Computed values

| compound | space group | case | functional | remark | result | experiment |
|---|---|---|---|---|---|---|
| RuNiGe2 | P2_1/m | under biaxial strain of +1.2% in the (001) plane | DFT (PBEsol) | - | maximum distance from Ni to its first-shell neighbors 2.564 Å; out-of-plane strain normal to (001) -1.191 % | - |
| TaSi | Cmmm | - | LAK | - | density of states within about 0.2 eV of the Fermi energy 0.378 states/eV per atom; average Fermi velocity 8.883 10⁵ m/s | - |
| Sc2YAlO6 | R3 | - | DFT (PBE) | - | calculated E_g (direct) 4.511 eV | - |
| In2TaVO8 | Amm2 | - | DFT (PBEsol) | - | a-axis lattice constant 6.660 Å; b lattice parameter 5.902 Å; c 8.662 Å; volumetric mass density 5.750 g/cm³; average nearest-neighbor distance ⟨d_NN⟩ 1.832 Å; shortest center-to-vertex distance in the Ta coordination polyhedron 1.810 Å | - |
| MgO (magnesium oxide) | P4_2/mnm | - | rigid-ion Morse (force field) | - | C11 100.2 GPa; C12 100.8 GPa; C13 109.4 GPa; C33 191.0 GPa; C44 30.72 GPa | - |
| InScAsCl | R3m | pressurized to 8 GPa | r²SCAN+rVV10 | without LO-TO splitting | maximum zone-center phonon frequency (no LO-TO splitting) 413 cm-1 | - |
| Ba2TiSnO6 | P4/mmm | under biaxial strain of -1.5% in the (001) plane | MS2 | - | calculated E_g (direct) 2.516 eV | - |
| FeIrNi2 | Pmm2 | - | DFT (PBE) | - | maximum distance from Ir to its first-shell neighbors 2.664 Å | - |
| ordered Sn0.5Ge0.5 | P6_3mc | - | DFT (PBE) | without LO-TO splitting | maximum zone-center phonon frequency (no LO-TO splitting) 223 cm-1 | - |
| rhombohedral gallium fluoride | - | constrained to the AlF3 lattice | GLLB-SC | - | calculated electronic band gap 8.81 eV | unstrained GaF3 (R-3c): band gap 9.8 eV |
| CuAu-I ordered In0.5Ga0.5As | - | pressurized to 3 GPa | DFT (PBEsol) | - | relative volume change -4.417 % | - |
| PbSiO4 | P2_1 | - | DFT (PBE) | - | volumetric mass density 5.026 g/cm³; average nearest-neighbor distance ⟨d_NN⟩ 1.789 Å; a-axis lattice constant 5.267 Å; b lattice parameter 4.577 Å; c 8.204 Å; lattice angle β of the conventional cell 90.27 deg | - |
| Ag3AuS2 | Ibam | - | hybrid DFT (HSE06) | doubtful: the step to a band edge, which was taken from another method's bands, may not hold here | calculated electronic band gap 0.80 eV | - |
| FeNiB2 | Pmc2_1 | uniaxially strained by +1.6% along [010], zero transverse strain | DFT (PBEsol) | doubtful | density of states within about 0.2 eV of the Fermi energy 0.239 states/eV per atom | - |
| HfTiN | Pmn2_1 | +1.2% uniaxial strain parallel to [010] | MACE-MPA-0 (machine-learned potential) | - | average volume per atom 14.0 Å^3/atom | - |
| corundum (aluminum oxide) | - | pressurized to 10 GPa | DFT (PBE) | - | calculated E_g (direct) 6.339 eV | Al2O3 (α, R-3c) at ambient pressure: band gap 8.8 eV (direct) |
| W2Ru3 | R-3m | - | PET-OMat-S (machine-learned potential) | - | K_0 275 GPa | - |
| ordered SnS1.5Se0.5 | P3m1 | - | DFT-LDA | - | density of states within about 0.2 eV of the Fermi energy 0.403 states/eV per atom | - |
| BiCrO3 | P4mm | at 6 GPa | DFT (PBEsol) | - | highest spin moment of any atom 2.649 μ_B | BiCrO3 (C2/c) at ambient pressure: ordered moment 2.55 μB (for Cr, by neutron diffraction) |
| CsCl-type GdAg | Pm-3m | - | PW91 | - | density of states within about 0.2 eV of the Fermi energy 1.234 states/eV per atom; average Fermi velocity 3.201 10⁵ m/s; spin polarisation in the vicinity of the Fermi level -29.02 %; highest spin moment of any atom 6.894 μ_B | - |
| Ge2Sb2S5 | Cm | +1% biaxial strain in the (001) plane | MACE-MPA-0 (machine-learned potential) | - | average volume per atom 25.6 Å^3/atom | - |
| GeSb2S4 | R-3m | - | SevenNet-l3i5 (machine-learned potential) | - | lowest q = 0 optical phonon frequency ν_opt (minus sign if imaginary) 16.83 cm-1 | - |
| AgCuAl2O4 | P-6m2 | at 9 GPa | LAK | - | calculated electronic band gap 1.67 eV | - |
| VTi2NiSi4 | Pm | constrained to the ZrTi2NiSi4 lattice | DFT (PBE) | - | average nearest-neighbor distance ⟨d_NN⟩ 2.456 Å; mean distance d_avg of the 14 nearest atoms from the V site 2.946 Å | - |